Relaxed structures from a DFT study of anatase TiO2 (I41/amd) with Cl on 1.56% of the O sites (9.1×10²⁰ cm⁻³); periodic array of neutral dopants, at the undoped r2SCAN lattice

They can include metastable forms, forms that only their symmetry keeps from distorting, and reference structures, such as a clean host or a free molecule. Many lattices were held, and may come from another functional.

A doped cell (1 Cl, 63 O and 32 Ti atoms), relaxed in r2SCAN on the undoped crystal's lattice:
96
Lattice="-7.5551 -7.5551 0 7.5551 -7.5551 0 0 -7.5551 9.58" pbc="T T T"
O -3.778 -10.388 0.736
O -3.778 -6.781 0.744
O 3.778 -6.44 0.744
O 0 -14.166 0.787
O 0.111 -10.388 0.797
O 0 -6.611 0.787
O -0.111 -2.833 0.797
Ti 0.014 -12.279 1.201
Ti -3.778 -12.175 1.218
Cl 3.778 -10.388 1.225
Ti -3.778 -8.601 1.218
Ti 0.014 -8.497 1.201
Ti 7.541 -8.497 1.201
Ti -0.014 -4.724 1.201
Ti 3.778 -8.124 1.293
Ti -3.778 -5.098 1.293
O 1.888 -12.452 1.634
O -1.878 -12.23 1.606
O -5.677 -8.547 1.606
O -1.878 -8.547 1.606
O 1.888 -8.325 1.634
O 5.667 -8.325 1.634
O -1.888 -4.896 1.634
O 1.878 -4.675 1.606
O -0.003 -16.118 3.195
O 3.778 -12.463 3.241
O -3.778 -12.293 3.175
O 0.003 -12.213 3.195
O 0.003 -8.563 3.195
O -3.778 -8.484 3.175
O 3.778 -8.314 3.241
O -0.003 -4.658 3.195
Ti 1.878 -16.063 3.592
Ti -1.878 -16.04 3.615
Ti -1.878 -12.269 3.592
Ti 1.878 -12.291 3.615
Ti -1.878 -8.507 3.592
Ti 1.878 -8.485 3.615
Ti -1.878 -4.736 3.615
Ti 1.878 -4.714 3.592
O 1.815 -14.189 4.01
O -1.815 -14.142 4.01
O -5.632 -10.388 4.013
O -1.923 -10.388 4.013
O 1.971 -10.388 3.969
O 5.584 -10.388 3.969
O -1.815 -6.634 4.01
O 1.815 -6.587 4.01
O -1.87 -16.052 5.581
O 1.905 -16.061 5.591
O -5.65 -12.27 5.591
O -1.905 -12.27 5.591
O 1.87 -12.279 5.581
O 5.685 -12.279 5.581
O -1.905 -8.506 5.591
O 1.87 -8.497 5.581
Ti 1.868 -17.943 5.986
Ti -1.866 -14.152 5.98
Ti 1.866 -14.18 5.98
Ti -1.868 -10.388 5.986
Ti 1.876 -10.388 5.967
Ti 5.679 -10.388 5.967
Ti -1.866 -6.625 5.98
Ti 1.866 -6.597 5.98
O 0.01 -17.943 6.38
O -3.778 -14.179 6.372
O 0 -14.166 6.397
O 3.778 -14.153 6.372
O -3.778 -10.388 6.433
O -0.01 -10.388 6.38
O 3.778 -10.388 6.351
O 0 -6.611 6.397
O -1.876 -17.943 7.945
O 1.876 -10.388 7.945
O 1.89 -17.943 7.989
O 1.886 -14.188 7.97
O 5.669 -14.188 7.97
O -5.669 -14.144 7.97
O -1.886 -14.144 7.97
O -1.89 -10.388 7.989
Ti -3.778 -14.199 8.302
Ti 3.778 -14.132 8.302
Ti -3.778 -10.388 8.324
Ti 3.778 -10.388 8.286
Ti 0 -21.721 8.396
Ti 0 -17.943 8.389
Ti 0 -14.166 8.396
Ti 0 -10.388 8.389
O -3.778 -16.078 8.728
O 3.778 -12.253 8.728
O -0.02 -19.829 8.795
O -0.02 -16.058 8.795
O 0.02 -12.274 8.795
O 0.02 -8.503 8.795
O 3.778 -16.043 8.896
O -3.778 -12.288 8.896

A doped cell (1 Cl, 63 O and 32 Ti atoms), relaxed in r2SCAN on the undoped crystal's lattice:
96
Lattice="-7.5551 -7.5551 0 7.5551 -7.5551 0 0 -7.5551 9.58" pbc="T T T"
O 0.134 -14.146 0.783
O -3.73 -10.388 0.752
O -0.006 -10.388 0.772
O -3.904 -6.738 0.76
O 0.136 -6.63 0.784
O 3.651 -6.483 0.763
O -0.144 -2.833 0.815
Cl 4.434 -10.389 1.114
Ti -0.02 -16.034 1.212
Ti 0.002 -12.273 1.184
Ti -3.783 -12.195 1.208
Ti -3.783 -8.581 1.207
Ti 0.002 -8.504 1.184
Ti -0.019 -4.742 1.211
Ti 3.739 -8.19 1.278
Ti -3.816 -5.032 1.279
O -1.881 -12.309 1.589
O 1.917 -12.218 1.606
O -5.674 -8.591 1.613
O 1.916 -8.558 1.606
O -1.881 -8.466 1.588
O 1.881 -4.629 1.614
O 5.698 -8.148 1.654
O -1.857 -5.074 1.653
O 0.004 -16.122 3.207
O 3.777 -12.406 3.221
O -3.767 -12.288 3.174
O 0.011 -12.251 3.171
O -3.767 -8.488 3.172
O 0.011 -8.528 3.171
O 3.777 -8.374 3.223
O 0.004 -4.655 3.207
Ti -1.868 -16.021 3.613
Ti -5.665 -12.269 3.588
Ti -1.874 -12.274 3.585
Ti 1.884 -12.272 3.614
Ti -5.665 -8.509 3.588
Ti -1.874 -8.504 3.584
Ti 1.884 -8.506 3.614
Ti -1.866 -4.757 3.612
O 1.844 -14.179 3.986
O -1.829 -14.142 4.029
O -5.616 -10.389 4.017
O -1.888 -10.389 3.981
O 1.942 -10.389 3.995
O 5.608 -10.389 3.971
O -1.828 -6.636 4.028
O 1.845 -6.599 3.986
O 1.897 -16.057 5.586
O -1.881 -16.046 5.585
O -5.661 -12.276 5.586
O -1.898 -12.265 5.58
O 1.877 -12.28 5.577
O 5.675 -12.287 5.584
O -1.902 -8.512 5.58
O 1.879 -8.498 5.578
Ti 5.669 -10.389 5.949
Ti 1.861 -17.943 5.975
Ti 1.87 -14.177 5.971
Ti -1.871 -14.149 5.993
Ti -1.854 -10.388 5.977
Ti 1.877 -10.389 5.988
Ti -1.871 -6.628 5.992
Ti 1.869 -6.6 5.971
O 0.002 -17.944 6.368
O -3.777 -14.165 6.381
O -0.001 -14.162 6.395
O 3.778 -14.166 6.382
O -3.781 -10.392 6.411
O 0.002 -10.387 6.382
O 3.774 -10.39 6.365
O -0.001 -6.619 6.394
O -1.883 -17.945 7.938
O -1.882 -10.387 7.944
O 1.884 -17.941 7.99
O -5.67 -14.164 7.952
O 1.885 -14.167 7.953
O 5.666 -14.201 7.989
O -1.889 -14.129 7.989
O 1.877 -10.389 7.97
Ti -3.782 -14.188 8.316
Ti 3.773 -14.146 8.318
Ti -3.792 -10.391 8.293
Ti 3.782 -10.389 8.307
Ti -0.021 -17.943 8.372
Ti -7.544 -14.167 8.39
Ti 0.011 -14.165 8.39
Ti -0.012 -10.388 8.403
O -3.762 -16.068 8.745
O 3.793 -12.264 8.747
O -0.023 -19.833 8.775
O -0.026 -16.054 8.775
O -0.002 -12.273 8.81
O -0.001 -8.503 8.81
O 3.74 -16.06 8.88
O -3.816 -12.27 8.877
